{"formula": "Fe3Co3Si2", "sg": "R3m", "case": "-3% biaxial strain in the (0001) plane", "xc": "PBEsol", "a-axis lattice constant [angstrom]": 3.815, "c-axis lattice parameter [angstrom]": 19.70, "calculated density [g/cc]": 8.032, "mean nearest-neighbour distance [angstrom]": 2.343, "minimum distance from Si to its nearest neighbors [angstrom]": 2.334, "first-shell Si bond distance (max.) [angstrom]": 2.488}
{"formula": "ordered Al1.5Ga0.5O3", "sg": "R3", "case": "+2% (0001) biaxial strain", "xc": "MS2", "computed band gap Eg [eV]": 4.71, "measured": "Al1.5Ga0.5O3 (alloy, R-3c): band gap 7.88 eV (film, XPS energy-loss onset)"}
{"formula": "Pd4Al3Si", "sg": "R3", "xc": "PBE", "density of states N(E) averaged over approximately EF ± 0.2 eV [states/eV per atom]": 0.207}
{"formula": "rutile (titanium dioxide)", "xc": "SevenNet-0 (machine-learned potential)", "average volume per atom [Å3/atom]": 10.7, "measured": "volume 10.41 Å³/atom (diffraction)"}
{"formula": "indium monosulfide (InS)", "sg": "P6_3/mmc", "xc": "LDA", "average volume per atom [Å3/atom]": 25.0, "measured": "InS (Pnnm): volume 23.29 Å³/atom (diffraction)"}
{"formula": "NbCu", "sg": "R-3m", "xc": "PBEsol", "E_f [eV per atom]": 0.26}
{"formula": "ordered Ge0.25Si0.75O2", "sg": "Cmmm", "case": "+0.5% (001) biaxial strain", "xc": "PBEsol", "remark": "without LO-TO splitting", "highest optical phonon frequency at Γ [1/cm]": 890}
{"formula": "ordered Zr0.5Ti0.5O2", "sg": "Pmn2_1", "case": "+0.8% (010) biaxial strain", "xc": "PBEsol", "a-axis lattice constant [angstrom]": 3.923, "cell length b [angstrom]": 6.178, "c-axis lattice parameter [angstrom]": 9.340, "calculated density [g/cc]": 2.980, "mean nearest-neighbour distance [angstrom]": 1.888, "minimum distance from Ti to its nearest neighbors [angstrom]": 1.796, "measured": "unstrained Zr0.5Ti0.5O2 (orthorhombic, Pbcn): density 5.15 g/cm³ (theoretical density from unit cell)"}
{"formula": "praseodymium nitride (PrN)", "sg": "Fm-3m", "case": "-0.5% (001) biaxial strain", "xc": "r²SCAN", "magnetic moment per atom [μB per atom]": 0.97}
{"formula": "Hg2AsBr", "sg": "P3m1", "case": "using the Cd2AsBr cell parameters", "xc": "PBEsol", "remark": "without LO-TO splitting", "highest optical phonon frequency at Γ [1/cm]": 193}
{"formula": "PbGe2SiO8", "sg": "C2", "case": "+1% [100] uniaxial strain", "xc": "SevenNet-l3i5 (machine-learned potential)", "energy relative to the unstrained structure [meV per atom]": 0.096, "applied uniaxial stress (σ > 0 for tension) [GPa]": 0.183}
{"formula": "Sb2WO6", "sg": "Aea2", "case": "-1% (001) biaxial strain", "xc": "LDA", "a-axis lattice constant [angstrom]": 5.237, "cell length b [angstrom]": 16.40, "c-axis lattice parameter [angstrom]": 5.400, "calculated density [g/cc]": 7.493, "mean nearest-neighbour distance [angstrom]": 1.924, "minimum distance from W to its nearest neighbors [angstrom]": 1.798, "measured": "unstrained Sb2WO6 (tungstibite, P21212): density 6.9 g/cm³ (single crystal)"}
{"formula": "AlVAs2I2", "sg": "Cm", "xc": "LDA", "remark": "doubtful: it includes the strain energy of another functional's geometry", "E_f [eV per atom]": -0.33}
{"formula": "RuCo2TiSi8", "sg": "P4/mmm", "case": "using the RuCo2NiSi8 cell parameters", "xc": "SCAN", "density of states N(E) averaged over approximately EF ± 0.4 eV [states/eV per atom]": 0.413}
{"formula": "cubic PbTiO3", "sg": "Pm-3m", "xc": "PBEsol", "E_f [eV per atom]": -2.39, "measured": "PbTiO3 (P4mm): formation enthalpy -1195 kJ/mol (298 K)"}
{"formula": "ordered PtGe0.125Si0.875", "sg": "Pm", "case": "-2.4% (001) biaxial strain", "xc": "PBE", "first-shell Si bond distance (max.) [angstrom]": 2.942, "lattice strain Δd/d0 of the (001) planes [%]": 2.800}